Q: What does vdW-DF-C09 give for ordered Cd₀.₈Zn₀.₂Te [Imm2] (-3% biaxial strain parallel to (001), zero out-of-plane strain)?
A: The calculated direct gap E_g,dir is 0.932 eV.
In experiments on unstrained Cd0.8Zn0.2Te (alloy, F-43m), the band gap is 1.57 eV (300 K, optical transmission cut-on).

Task: estimate the GW (G0W0 from PBEsol) result for SnOS [P-4m2] (at the lattice parameters of ZrOS).
Answer: calculated direct gap E_g,dir 1.231 eV

Q: What does HSEsol give for HgMgSeTe [P3m1]?
A: The calculated direct gap E_g,dir is 0.623 eV.

Task: estimate the r2SCAN+D4 result for gallium monoselenide (GaSe) [C2/m].
Answer: calculated direct gap E_g,dir 1.874 eV
As measured, GaSe (2H epsilon layered hexagonal, P-6m2) has a smallest direct gap of 2.02 eV (300 K, optical absorption).

Task: estimate the HSE06@PBE result for a sheet of GaS.
Answer: calculated direct gap E_g,dir 3.465 eV

Task: estimate the HSE06@PBE result for a 2D sheet of ordered W₀.₅Mo₀.₅S₂.
Answer: calculated direct gap E_g,dir 2.263 eV

Task: estimate the SCAN result for Sb2O5 [P21/c].
Answer: calculated direct gap E_g,dir 0.886 eV

Q: What does mBJ give for MgZn₂O₃ (magnesium zinc oxide) [Imm2] (under 5 GPa)?
A: The calculated direct gap E_g,dir is 3.327 eV.
In the lab, MgZn2O3 (alloy, P63mc) shows a band gap of 3.99 eV (film, optical transmission).

Q: What does HSE06 give for moissanite-6H (carborundum) ((0001) biaxial strain, ε = -1.6%)?
A: The calculated direct gap E_g,dir is 4.146 eV.
In experiments on unstrained SiC (3C, F-43m), the smallest direct gap is 6.0 eV (298 K).

Q: What does HSE06@PBE give for ordered Cd₀.₅Hg₀.₅S [R3m]?
A: The calculated direct gap E_g,dir is 0.968 eV.

Task: estimate the mBJ result for YLuO₃ (yttrium lutetium oxide) [P3m1] ((11-20) biaxial strain, ε = -1%).
Answer: calculated direct gap E_g,dir 6.327 eV

Task: estimate the HSE06@PBE result for elpasolite Cs2LiLaCl6 [Fm-3m] (on the lattice of Cs2LiYCl6) (remark: doubtful).
Answer: calculated direct gap E_g,dir 8.367 eV

Task: estimate the LDA result for WMo3S8 [Imm2] (-2% uniaxial strain along [001]).
Answer: calculated direct gap E_g,dir 1.578 eV

Task: estimate the HSE06 result for NaLaTi2O6 [P4/mmm].
Answer: calculated direct gap E_g,dir 3.627 eV

Q: What does HSE06 give for ZnGeSi₂O₇ [C2]?
A: The calculated direct gap E_g,dir is 5.655 eV.

Task: estimate the PBE result for Sc₂GeHfO₇ [Cm] (+2% biaxial strain parallel to (001), zero out-of-plane strain).
Answer: calculated direct gap E_g,dir 4.255 eV

Task: estimate the HSE06@PBE result for Cs₄HfSnCl₁₂ (cesium hafnium tin chloride) [R-3m] (+3% biaxial strain parallel to (10-10), zero out-of-plane strain).
Answer: calculated direct gap E_g,dir 4.366 eV

Q: What does PBE give for Hf3ZrO8 [I-42m]?
A: The calculated direct gap E_g,dir is 4.521 eV.

Task: estimate the GW (G0W0 from PBE) result for hafnium(IV) carbide (HfC) [P6₃mc] ((0001) biaxial strain, ε = -1.5%).
Answer: calculated direct gap E_g,dir 1.149 eV

Task: estimate the LDA result for CdSn₃O₄ (cadmium tin oxide) [P4mm].
Answer: calculated direct gap E_g,dir 1.160 eV

Task: estimate the HSE06 result for Sr₂ZrTiO₆ (strontium zirconium titanium oxide) [P4/mmm].
Answer: calculated direct gap E_g,dir 3.976 eV

Task: estimate the GW (G0W0 from PBEsol) result for CdSiCS [P3m1] (-0.5% [0001] uniaxial strain).
Answer: calculated direct gap E_g,dir 1.863 eV

Q: What does B3LYP give for wurtzite zinc monoxide (+3% biaxial strain parallel to (0001), zero out-of-plane strain)?
A: The calculated direct gap E_g,dir is 2.771 eV.
In experiments on unstrained ZnO (P63mc), the band gap is 3.35 eV (300 K).

Task: estimate the LDA result for BAlAsN [P3m1].
Answer: calculated direct gap E_g,dir 0.510 eV

Task: estimate the HSE06 result for β-trisilicon tetranitride [P6₃/m] ((0001) biaxial strain, ε = -1.6%).
Answer: calculated direct gap E_g,dir 5.822 eV
In experiments on unstrained Si3N4 (c (cubic), Fd-3m), the band gap is 4.8 eV.

Q: What does HSE06@PBE give for a 2D sheet of PbSnBr₄ (lead tin bromide)?
A: The calculated direct gap E_g,dir is 3.443 eV.

Task: estimate the SCAN result for Sn₂PbSi₅ (tin lead silicide) [P-42m] (at the lattice parameters of Sn₂GeSi₅).
Answer: calculated direct gap E_g,dir 0.196 eV

Task: estimate the r2SCAN+D3(BJ) result for alpha-mercury diiodide [P4₂/nmc].
Answer: calculated direct gap E_g,dir 1.507 eV
Measurements on it find a band gap of 2.13 eV (tetragonal, 300 K, direct).

Q: What does HSE06@PBE give for PbMg₄Se₅ (lead magnesium selenide) [Imm2] (at the lattice parameters of PbCd₄Se₅)?
A: The calculated direct gap E_g,dir is 2.450 eV.

Task: estimate the HSE06@PBE result for AlGa₇P₃As₅ [Cm] (+1.5% [001] uniaxial strain).
Answer: calculated direct gap E_g,dir 1.423 eV

Q: What does r2SCAN+rVV10 give for ordered Mg₀.₅Zn₀.₅O [R3m] ((10-10) biaxial strain, ε = -1%)?
A: The calculated direct gap E_g,dir is 2.062 eV.
When Mg0.5Zn0.5O (alloy, P63mc) is measured, the band gap is 4.5 eV (film).

Q: What does HSE06 give for rubidium chloride (RbCl) [Fm-3m] (at the lattice parameters of KCl)?
A: The calculated direct gap E_g,dir is 6.958 eV.
When unstrained RbCl (rock salt, Fm-3m) is measured, the band gap is 8.5 eV (mostly low-temperature values).